{"formula": "monoclinic K2 Pb1 Se1 Te1", "sg": "P21/m", "case": "neutral Pb vacancy, supercell of 40 atoms", "xc": "HSE", "calculated largest energy gap near the Fermi level [eV]": 1.470, "largest atomic spin magnetic moment [Bohr magnetons]": 0.747}
{"formula": "ZrS2", "sg": "C2/m", "case": "neutral Zr vacancy (site 1 of 2), 36-atom cell", "xc": "r²SCAN+D3(BJ)", "calculated largest energy gap near the Fermi level [eV]": 1.469, "calculated energy gap between occupied and unoccupied states [eV]": 1.469, "lab value": "undoped ZrS2 (P-3m1): band gap = 1.78 eV (single crystal, optical absorption)"}
{"formula": "orthorhombic Mn1 O4 W1", "sg": "Cmcm", "case": "neutral interstitial O, supercell of 36 atoms", "xc": "HSE", "remark": "not the ground state", "calculated largest energy gap near the Fermi level [eV]": 1.920, "calculated energy gap between occupied and unoccupied states [eV]": 1.920, "net μ_spin per cell [Bohr magnetons]": 28, "largest atomic spin magnetic moment [Bohr magnetons]": 4.384}
{"formula": "Pb3O4", "sg": "P42/mbc", "xc": "HISS", "calculated largest energy gap near the Fermi level [eV]": 2.683, "calculated energy gap between occupied and unoccupied states [eV]": 2.683, "lab value": "band gap = 2.25 eV (red lead)"}
{"formula": "tetragonal Ge1 O8 Ti3", "sg": "P-4m2", "xc": "RS-DDH", "calculated largest energy gap near the Fermi level [eV]": 3.800, "calculated energy gap between occupied and unoccupied states [eV]": 3.800}
{"formula": "Sr2InSbO6", "sg": "C2/m", "case": "F substituting for O (3-fold site), 1 in 18", "xc": "HSE", "calculated largest energy gap near the Fermi level [eV]": 2.804, "calculated energy gap between occupied and unoccupied states [eV]": 0.000, "lab value": "undoped Sr2InSbO6 (P21/c): band gap = 4.2 eV (powder, diffuse reflectance)"}
{"formula": "orthorhombic Cd1 K2 O2", "sg": "Pbcn", "case": "substitutional Ca impurity at the K site, sublattice concentration 1/16", "xc": "HSE", "calculated largest energy gap near the Fermi level [eV]": 2.389, "calculated energy gap between occupied and unoccupied states [eV]": 0.000}
{"formula": "NaGaGeS4", "sg": "I-4", "xc": "DD-r²SCANH", "calculated largest energy gap near the Fermi level [eV]": 4.777, "calculated energy gap between occupied and unoccupied states [eV]": 4.777}
{"formula": "monoclinic K2 Te2 Zn1", "sg": "C2/c", "case": "neutral Zn vacancy, supercell of 30 atoms", "xc": "HSE", "calculated largest energy gap near the Fermi level [eV]": 2.377, "calculated energy gap between occupied and unoccupied states [eV]": 0.000, "net μ_spin per cell [Bohr magnetons]": 2, "largest atomic spin magnetic moment [Bohr magnetons]": 0.388, "lab value": "undoped K2 Te2 Zn1 (Ibam): band gap = 3.0 eV (powder, optical)"}
{"formula": "Cs2MgCdP2", "sg": "P-4m2", "xc": "DD-r²SCANH", "calculated largest energy gap near the Fermi level [eV]": 1.917, "calculated energy gap between occupied and unoccupied states [eV]": 1.917}
{"formula": "monoclinic Cl6 K2 Pu1", "sg": "C2/m", "xc": "HSE", "calculated largest energy gap near the Fermi level [eV]": 3.294, "calculated energy gap between occupied and unoccupied states [eV]": 3.294, "largest atomic spin magnetic moment [Bohr magnetons]": 4.250}
{"formula": "triclinic B2 Cd2 O5", "sg": "P-1", "xc": "HSE", "calculated largest energy gap near the Fermi level [eV]": 4.315, "calculated energy gap between occupied and unoccupied states [eV]": 4.315}
{"formula": "triclinic Cd4 Mg3 Se2 Te5", "sg": "P1", "xc": "MS1", "calculated largest energy gap near the Fermi level [eV]": 1.568, "calculated energy gap between occupied and unoccupied states [eV]": 1.568}
{"formula": "CdZn3Se4", "sg": "Amm2", "case": "Te substituting for Se (next to 2 Cd and 2 Zn), 1 in 16", "xc": "DD-r²SCANH", "calculated largest energy gap near the Fermi level [eV]": 2.154, "calculated energy gap between occupied and unoccupied states [eV]": 2.154, "lab value": "CdZn3Se4 (alloy, F-43m): band gap = 2.46 eV (film, 15 K, photoluminescence)"}
{"formula": "cubic Br3 Cl1 Fr4", "sg": "Pm-3m", "xc": "HSE", "calculated largest energy gap near the Fermi level [eV]": 5.047, "calculated energy gap between occupied and unoccupied states [eV]": 5.047}
{"formula": "orthorhombic As4 Ga1 In4 Sb1", "sg": "Imm2", "case": "neutral As vacancy (site 2 of 4), supercell of 30 atoms", "xc": "PBE0", "calculated largest energy gap near the Fermi level [eV]": 0.339, "calculated energy gap between occupied and unoccupied states [eV]": 0.000}
{"formula": "trigonal Mo2 Te8 V1 W1", "sg": "P3m1", "case": "neutral Te vacancy (site 6 of 8), supercell of 36 atoms", "xc": "r²SCAN0", "calculated largest energy gap near the Fermi level [eV]": 1.275, "calculated energy gap between occupied and unoccupied states [eV]": 1.275, "net μ_spin per cell [Bohr magnetons]": 5, "largest atomic spin magnetic moment [Bohr magnetons]": 2.237}
{"formula": "monoclinic Ba5 Sb4", "sg": "P21/c", "case": "substitutional Ra impurity at the Ba site (site 1 of 3), sublattice concentration 1/20", "xc": "HSE", "calculated largest energy gap near the Fermi level [eV]": 0.674, "calculated energy gap between occupied and unoccupied states [eV]": 0.674}
{"formula": "monoclinic C4 N4 Pt1 Rb2", "sg": "C2/c", "xc": "r²SCAN", "calculated largest energy gap near the Fermi level [eV]": 2.634, "calculated energy gap between occupied and unoccupied states [eV]": 2.634}
{"formula": "tetragonal Br1 Cs2 Hf1 I5", "sg": "I4mm", "case": "neutral H interstitial, supercell of 36 atoms", "xc": "HSE", "remark": "doubtful: the k-mesh, or the interpolation on it, may be too coarse", "calculated largest energy gap near the Fermi level [eV]": 2.526, "largest atomic spin magnetic moment [Bohr magnetons]": 0.335}
{"formula": "triclinic F5 O1 Ti1 Tl3", "sg": "P1", "case": "neutral Tl vacancy (site 3 of 3), supercell of 30 atoms", "xc": "SCAN+rVV10", "calculated largest energy gap near the Fermi level [eV]": 2.540, "calculated energy gap between occupied and unoccupied states [eV]": 0.732}
{"formula": "tetragonal Mg6 O8 V1 Zn1", "sg": "P4/mmm", "case": "substitutional Cl impurity at the O site (next to 2 Mg, 2 V and 2 Zn), x_Cl = 6.25%", "xc": "TASK", "remark": "doubtful: the moment doesn't fit the electron count, so bands are partly filled on this k-mesh", "calculated largest energy gap near the Fermi level [eV]": 2.356, "calculated energy gap between occupied and unoccupied states [eV]": 0.000}
{"formula": "CuAlTe2", "sg": "I-42d", "case": "Hf substituting for Al, 25% Hf", "xc": "HSE", "calculated largest energy gap near the Fermi level [eV]": 0.838, "calculated energy gap between occupied and unoccupied states [eV]": 0.525, "net μ_spin per cell [Bohr magnetons]": 1, "largest atomic spin magnetic moment [Bohr magnetons]": 0.569, "lab value": "undoped CuAlTe2 (I-42d): band gap = 2.06 eV"}
{"formula": "tetragonal Ga2 Se2 Te1", "sg": "I41md", "xc": "GGA-PBEsol", "calculated largest energy gap near the Fermi level [eV]": 1.581, "calculated energy gap between occupied and unoccupied states [eV]": 1.581}